Calculated properties

When the zirconium titanium palladium silicide Zr2TiPdSi4 (space group #6) (uniaxial strain ∥ [001]: +3%) is calculated with r²SCAN, the volume is 16 Å³/atom.
When the lead cadmium selenide PbCdSe2 (space group #166) is calculated with GGA-PBEsol, the formation energy is -0.5 eV/atom.
We ran MS2 on Mo (space group #225) and found that its density of states at the Fermi level is 1.181 states/eV per atom, its mean Fermi velocity is 5.448 10⁵ m/s and its energy relative to the bcc structure is 462.0 meV/atom.
We ran revTPSS on the bismuth titanium aluminum oxide Bi2TiAlO6 (space group #225) and found that its calculated band gap is 0.0 eV.
When Ag3Cu2CoSn2 intermetallic (space group #160) is calculated with GGA-PBE, the density of states within about 0.2 eV of the Fermi level is 0.534 states/eV per atom, the spin polarisation near the Fermi level is -47.23 % and the largest spin moment on one atom is 1.387 μB.
When the lithium nickel tungsten oxide Li2NiW2O8 (space group #2) ((010)-plane biaxial strain: +2%) is calculated with GGA-PBE, the lattice constant a is 5.054 Å, the lattice constant b is 5.616 Å, the lattice constant c is 6.002 Å, the density is 6.674 g/cm³, the mean distance to the nearest neighbour is 1.903 Å and the shortest distance from W to its first shell of neighbours is 1.794 Å. Experimentally, Li2NiW2O8 (P-1) has a = 4.903, b = 5.597, c = 5.836 Å (powder XRD, on the paper's own axes).
When Sb3GaPAs3 (space group #25) is calculated with PET-OMAD-S (machine-learned potential), the bulk modulus is 48 GPa.
We ran GGA-PBE on ideal beta-cristobalite GeO2 and found that its bulk modulus is 107 GPa. Experiment gives GeO2 (tetragonal, P42/mnm) a bulk modulus of 259 GPa.
We ran GGA-PBEsol on the cadmium gallium sulfide CdGa2S4 (space group #227) and found that its bulk modulus is 82 GPa.
We ran HSE06@PBE on HfSiO4 (space group #216) (uniaxial strain ∥ [111]: -3.6%) and found that its calculated smallest direct gap is 6.355 eV.
We ran GGA-PBE on Li3Au intermetallic (space group #225) and found that its density of states within about 0.2 eV of the Fermi level is 0.331 states/eV per atom and its mean Fermi velocity is 7.138 10⁵ m/s.
We ran GGA-PBE on SiSn (space group #51) and found that its density is 4.403 g/cm³, its mean distance to the nearest neighbour is 2.540 Å, its lattice constant a is 4.215 Å, its lattice constant b is 4.297 Å, its lattice constant c is 6.113 Å and its mean distance from the Sn site to its 4 nearest neighbours is 2.710 Å.